PBE+D3 run on Rb2Li2SeS [P21/m, no. 11], neutral S vacancy defect, 24-atom cell finished: calculated largest gap near EF = 1.702 eV, calculated HOMO-LUMO gap = 0.946 eV
PBEsol run on MgZnO2 [R-3m, no. 166], (11-20) surface plane, 6.0 Å film finished: E_vac − E_CBM = 3.8 eV
r²SCAN run on SnMoO5 [Pmc21] finished: calculated energy gap = 1.7 eV
PBE run on HfMoP2 [Imm2], (010) surface, 8.6 Å film finished: calculated energy gap = 0.0 eV
r²SCAN run on W2Mo [C2/m, no. 12], (1 0 0) surface plane, 4.8 Å film finished: density of states within about 0.2 eV of the Fermi energy = 1.803 states/eV per atom
r²SCAN run on Mg2SSe [R3m, no. 160], neutral H at an interstitial site, 32-atom cell finished: largest displacement magnitude among host-lattice atoms = 0.044 Å
PBEsol run on Cs3BiSbBr9 [P3m1, no. 156] finished: enthalpy of formation = -1.4 eV/atom
LAK run on NaCl-type LiH, (1 1 0) surface plane, 5.6 Å film finished: calculated energy gap = 3.8 eV
PBEsol run on BaSrHfZrO6 [P4/mmm, no. 123] finished: a-axis lattice constant = 4.143 Å, length of lattice vector c = 16.58 Å
WC run on TlSe-type InTe, (1 0 0) surface plane, 12.9 Å film finished: calculated direct gap Eg,dir = 0.337 eV [experiment: bulk InTe (tetragonal TlSe-type, I4/mcm): band gap = 0.4 eV (77 K, scanning tunnelling spectroscopy)]
rev-vdW-DF2 run on Mo2S2SeTe [P3m1], neutral Mo vacancy (next to 3 S and 3 Te), 24-atom cell (remark: doubtful: the moment doesn't fit the electron count, so bands are partly filled on this k-mesh) finished: M_tot per cell = 0.750 Bohr magnetons, maximum local spin moment = 0.108 Bohr magnetons
PBEsol run on Bi2ScTiO6 [R3] finished: atomic volume = 13 Å³/atom